Calculated properties

r2SCAN gives BeSiP2 [Pca21] a modulus of elasticity in shear of 76 GPa and a modulus of elasticity in tension of 181 GPa.
r²SCAN+rVV10 gives zinc-blende InSb [F-43m] a modulus of elasticity in shear of 22 GPa and a modulus of elasticity in tension of 58 GPa. As measured, it has a shear modulus of 22.1 GPa (isotropic average of measured elastic constants) and a Young's modulus of 61.9 GPa (zincblende, isotropic polycrystal average).
r²SCAN+rVV10 gives orthorhombic In₅S₅Br [#31] a modulus of elasticity in shear of 20 GPa and a modulus of elasticity in tension of 53 GPa.
r²SCAN+rVV10 predicts that orthorhombic ZnSnSe₃ [#20] has a modulus of elasticity in shear of 20 GPa and a modulus of elasticity in tension of 49 GPa.
r²SCAN+U gives CrO2 [Pbcn] a modulus of elasticity in shear of 123 GPa and a modulus of elasticity in tension of 314 GPa.
r2SCAN predicts that Be12BC5 [P4/mmm] has a modulus of elasticity in shear of 218 GPa and a modulus of elasticity in tension of 477 GPa.
r²SCAN+rVV10 gives monoclinic Rb₁₂Th₆Se₁₉ [#8] a modulus of elasticity in shear of 14 GPa and a modulus of elasticity in tension of 35 GPa.
r²SCAN+rVV10 predicts that monoclinic Ag₂CdGeTe₃Se [#8] has a modulus of elasticity in shear of 13 GPa and a modulus of elasticity in tension of 36 GPa.
r2SCAN predicts that trigonal Ga₂PTe [#164] has a modulus of elasticity in shear of 19 GPa and a modulus of elasticity in tension of 47 GPa.
r2SCAN predicts that orthorhombic Li₂PdH₄ [#64] has a modulus of elasticity in shear of 26 GPa and a modulus of elasticity in tension of 67 GPa.
r²SCAN+U predicts that FeTi2NbO8 [Amm2] has a modulus of elasticity in shear of 103 GPa and a modulus of elasticity in tension of 266 GPa.
r²SCAN+U gives orthorhombic BaNi₂F₆ [#62] a modulus of elasticity in shear of 30 GPa and a modulus of elasticity in tension of 80 GPa.
r2SCAN predicts that Fe2Ga [P-3m1] has a modulus of elasticity in shear of 69 GPa and a modulus of elasticity in tension of 181 GPa.
r2SCAN gives orthorhombic EuCuIn₄ [#63] a modulus of elasticity in shear of 29 GPa and a modulus of elasticity in tension of 74 GPa.
r2SCAN gives L12 PdCu₃ a modulus of elasticity in shear of 52 GPa and a modulus of elasticity in tension of 142 GPa.
r2SCAN predicts that cubic Zr₆InSb [#200] has a modulus of elasticity in shear of 48 GPa and a modulus of elasticity in tension of 124 GPa.